Simulation summary

According to DFT (LDA), In3Ga2P2Sb3 (R3m, No. 160) (uniaxial strain ε = +1% along [0001]) has a mean atomic volume of 28 A^3/atom.
According to DFT (r2SCAN), GaAl2B2N5 (R3m, No. 160) has a mean atomic volume of 9 A^3/atom.
According to r2SCAN+D3(BJ), CH4 (I-43m, No. 217) (remark: doubtful: two programs disagree under rev-vdW-DF2) has a mean atomic volume of 9 A^3/atom.
At the DFT (r2SCAN) level, Ta3Pb (Cmcm, No. 63) shows a mean atomic volume of 19 A^3/atom.
According to HSE12s, Co3Si (Pm-3m, No. 221) has a mean atomic volume of 12 A^3/atom.
According to DFT (r2SCAN), ScCu2In3 (P6/mmm) has a mean atomic volume of 20 A^3/atom.
At the hybrid DFT (HSE06) level, AgMg2InO4 (I-42m, No. 121) shows a mean atomic volume of 14 A^3/atom.
At the PET-OMAD-S+D3(BJ) (machine-learned potential) level, Hf2GeN4 (I-42d, No. 122) (uniaxial strain ε = -1.2% along [001]) shows a mean atomic volume of 12 A^3/atom.
At the r2SCAN+SOC level, TaPt6Al (P4/mmm, No. 123) shows a mean atomic volume of 15 A^3/atom.
At the DFT (r2SCAN) level, Cd2ZnSTe2 (Cm, No. 8) shows a mean atomic volume of 29 A^3/atom.
At the hybrid DFT (HSE06) level, Ca3Al2O6 (I4/mmm, No. 139) (at 6 GPa) shows a mean atomic volume of 11 A^3/atom. In the lab, Ca3Al2O6 (Pm-3m) at ambient pressure shows a volume of 13.43 Å³/atom (diffraction).
At the DFT (r2SCAN) level, Ba2TaSnO6 (P4/mmm, No. 123) (at 4 GPa) shows a mean atomic volume of 14 A^3/atom.